Calculated properties

molybdenum phosphide in P6₃/mmc was studied in PBEsol, where its formation energy from the elements equals -0.7 eV/atom.

a (100)-oriented Ag₃Sn surface in Pmmn (7.1 Å thick) was studied in r2SCAN+D3(BJ) (remark: doubtful: it includes the strain energy of another functional's geometry), where its surface energy per unit area equals 0.9 J/m^2.

A neutral Se-on-Ge antisite in a sheet of GeSSe (under -1% of biaxial strain in its plane, 36-atom cell) was studied in HSE06 (remark: doubtful), where its electron affinity equals 5.6 eV.

Within RPBE, a (10-10)-cut slab of SnCu (ca. 7 Å thick, outermost tin exchanged for aluminum) is found to have a work function Φ of 4.1 eV.

a (100)-oriented InGa₂PAs₂ surface in I-4m2 (6.1 Å thick) was studied in PBE, where its electron affinity equals 4.8 eV.

Within PET-MAD-S 1.6 (machine-learned potential), hafnium disilicide in Fddd is found to have an atomic volume of 16 Å3/atom. Measurements on HfSi2 (Cmcm) find a volume of 16.23 Å³/atom (diffraction).

Within PBE+D3, a (11-20)-oriented ZnHgSTe surface in P3m1 (6.5 Å thick) is found to have an IP of 5.6 eV.

Within PET-MAD-S 1.6 (machine-learned potential), zinc germanium arsenide in R3m is found to have an atomic volume of 23 Å3/atom. As measured, ZnGeAs2 (I-42d) has a volume of 22.40 Å³/atom (diffraction).

The neutral bromine vacancy (V_{Br}) in Cs₃BrI₂ in Cmmm (periodic cell with 24 atoms) was studied in PBEsol, where its total spin moment m_s of the cell equals 0.975 μB and its maximum local spin moment equals 0.005 μB.

MgSn₂Br₆ in P-31m was studied in LDA, where its C13 equals 33.25 GPa, its C33 equals 50.18 GPa, its C44 equals 20.87 GPa, its ν (Hill average) equals 0.362, its v_L (polycrystal) equals 3.365 km/s and its shear sound speed (polycrystalline) equals 1.566 km/s.

Within AM05, tetragonal zircon BiVO4 in I41/amd is found to have an atomic volume of 14 Å3/atom. Experimentally, it has a volume of 14.63 Å³/atom (diffraction).

a (110)-oriented HfTiC₂ surface in P4/mmm (8.9 Å thick) was studied in PBE, where its work function Φ equals 4.1 eV.

Within r2SCAN+rVV10, a neutral Zn-on-Cd antisite in CdZnSSe in Pmm2 (under +0.75% of biaxial strain in the (100) plane ({100} on the underlying tetragonal axes), 32-atom cell, from the pure elements) is found to have a defect formation energy of -0.2 eV.

Within PET-OMAD-S (machine-learned potential), Cu₂Al₃ in P-3m1 is found to have a formation energy from the elements of -0.2 eV/atom.

Within rSCAN, the (001) surface of diamond-cubic Ge in Fd-3m (5.8 Å film, hydrogen-capped) is found to have a theoretical minimum direct energy gap of 2.088 eV.

a (111)-oriented Cu₃Ni surface in Pm-3m (8.2 Å thick) was studied in WC, where its theoretical electronic band gap equals 0.0 eV. Experimentally, bulk Cu0.75Ni0.25 (alloy, Fm-3m) has a band gap of 0 eV (metallic, no gap).

a (11-20)-oriented ZnHgSSe surface in P3m1 (8.3 Å thick) was studied in PBE+D3(BJ), where its electron affinity equals 4.5 eV.

A (11-20)-cut slab of cesium magnesium trichloride (~7 Å thick, indexed on the ordered crystal's axes) was studied in PBE0@PBE, where its theoretical minimum direct energy gap equals 6.745 eV.

Neutral interstitial nitrogen (Nᵢ) in YSc₃AlN₅ in Cm (periodic cell with 30 atoms) was studied in LDA (remark: doubtful: the moment doesn't fit the electron count, so bands are partly filled on this k-mesh), where its total spin moment m_s of the cell equals 0.510 μB and its maximum local spin moment equals 0.129 μB.

Within PBE+D3, the (11-20) surface of MgPb2 in P-6m2 (3.5 Å film) is found to have a work function Φ of 4.0 eV.

A neutral C vacancy (site 1 of 2) in Si2CGe in R3m (32-atom cell, from the pure elements) was studied in r²SCAN, where its defect formation energy equals 1.1 eV.

Within PBE0, a (110)-oriented ScInN₂ surface in P4/mmm (9.1 Å thick) (remark: doubtful: the step to a band edge, which was taken from another method's bands, may not hold here) is found to have a theoretical electronic band gap of 1.6 eV.

Within PW91, a (010)-oriented copper dialuminide surface in Cmmm (5.8 Å thick) (remark: doubtful: it includes the strain energy of another functional's geometry) is found to have a surface energy per unit area of 1.0 J/m^2.

a (10-10)-oriented hexagonal cadmium telluride surface (11.9 Å thick) was studied in PBE+D3(BJ) (remark: doubtful: it includes the strain energy of another functional's geometry), where its surface energy per unit area equals 0.3 J/m^2.

Within PBEsol, a (110)-cut slab of RuNiSi₂ (ca. 8 Å thick, outermost ruthenium exchanged for vanadium) is found to have a theoretical electronic band gap of 0.0 eV.

Within PW91, VMoWNbO₈ in Pmmm (remark: doubtful: it includes the strain energy of another functional's geometry) is found to have a formation energy from the elements of -2.2 eV/atom.

Within r2SCAN+rVV10, a (11-20)-oriented ZrNbN₂ surface in P-6m2 (9.2 Å thick) (remark: doubtful: it includes the strain energy of another functional's geometry) is found to have a surface energy per unit area of 2.8 J/m^2.

SrMg₂Sb₂ in P-3m1 was studied in r2SCAN0, where its theoretical widest band gap in the vicinity of the Fermi level equals 2.470 eV and its theoretical gap between the highest occupied and lowest unoccupied levels equals 2.470 eV.

Within PBE+D3(BJ), WMoSe₄ in P-6m2 ((0001) biaxial strain, ε_∥ = +3%) is found to have an a-axis length of 3.378 angstrom and a lattice constant c of 12.62 angstrom.

Within PBE, the (010) surface of Ge5STe4 in Cm (8.1 Å film) (remark: doubtful: it includes the strain energy of another functional's geometry) is found to have a surface energy per unit area of 0.2 J/m^2.

HfTi₃N₄ in C2/m was studied in PET-MAD-S 1.6 (machine-learned potential), where its atomic volume equals 10 Å3/atom.

A sheet of Mo2SeSTe2 was studied in HSE06 (remark: doubtful: it includes the strain energy of another functional's geometry), where its enthalpy of mixing from the two-dimensional end members MoSTe and MoSeTe of the same structure type equals -2.741 meV per atom.